First-principles data

vdW-DF3-opt2 gives trigonal ZrPt<sub>2</sub>S<sub>3</sub>Se<sub>3</sub> (space group P3m1, no. 156) an energy of formation of -0.75 eV per atom. DFT (LDA) gives cubic potassium hexafluorogermanate a volume of 13.8 Å³ per atom. Measurements on K2GeF6 (P-3m1) find a volume of 14.13 Å³/atom (diffraction). optPBE-vdW predicts that Sr2Cu3AgTe4 (space group C222) has an energy of formation of -0.63 eV per atom. rVV10 gives monoclinic selenium tetrafluoride (SeF<sub>4</sub>) (space group P2<sub>1</sub>, no. 4) (at 0.5 GPa) (remark: doubtful) a lattice constant a of 5.179 Å, a longest distance from Se to its first shell of neighbours of 1.919 Å and a change in volume of -3.788 %.